* Pd3Zn2Al2 in R-3m: PBEsol volume 15.0 A^3/atom
* V2MnRu3 in P4/mmm: PBEsol (remark: not the ground state) volume 13.1 A^3/atom
* Na2YInSe4 in P2/m: PBEsol volume 24.5 A^3/atom
* L12 Ni3Ge: TM volume 10.9 A^3/atom
* Ti2Co3Ir2Pt in C2/m: PBEsol volume 12.8 A^3/atom
* Li3BrI2 in Imm2: r²SCAN+rVV10 volume 29.4 A^3/atom
* MgBeCd2Te4 in Cm: r²SCAN+rVV10 volume 31.0 A^3/atom
* Rb2CdPb in Cmcm: PET-OMat-S (machine-learned potential) volume 45.2 A^3/atom
* Mg4Ru2IrAu in C2/m: r2SCAN volume 15.3 A^3/atom
* Mg3SnSTe3 in Cm: PET-MAD-S 1.6 (machine-learned potential) volume 25.8 A^3/atom
* In2Al2PSb3 in Cmm2: rSCAN volume 29.5 A^3/atom
* Cs3Rb2CuBiSb in R3m: BLYP volume 47.7 A^3/atom
* Cu2HfSe3 in P21/m: r2SCAN volume 21.3 A^3/atom
* Ca4GeS5 in I4: PET-OMAD-S (machine-learned potential) volume 22.0 A^3/atom
* Ag3Al4 in R-3m: r2SCAN volume 16.4 A^3/atom
* ScAuSn in P63mc: CHGNet 0.3.0 (machine-learned potential) volume 21.9 A^3/atom; vs lab value: ScAuSn (F-43m): volume = 22.04 Å³/atom (diffraction)
* HgZn4S4Te in Cm: PET-OMat-S+D3(BJ) (machine-learned potential) volume 21.9 A^3/atom
* Ti4ZnAlC2 in Amm2: MACE-MPA-0 (machine-learned potential) volume 13.9 A^3/atom
* Mn2Rh3Ge in P-3m1: r2SCAN volume 13.8 A^3/atom
* Zr3S2Te4 in R3: r²SCAN+D3(BJ) volume 28.6 A^3/atom
* YRu4P2 in P42/mnm: PET-MAD-S 1.6 (machine-learned potential) volume 15.0 A^3/atom
* K2Li2ThS4 in C2/m: HSE06 volume 24.4 A^3/atom
* CaIrIn2 in Cmcm: r2SCAN volume 22.5 A^3/atom
* CuAg3Al3 in R3: PBEsol volume 15.3 A^3/atom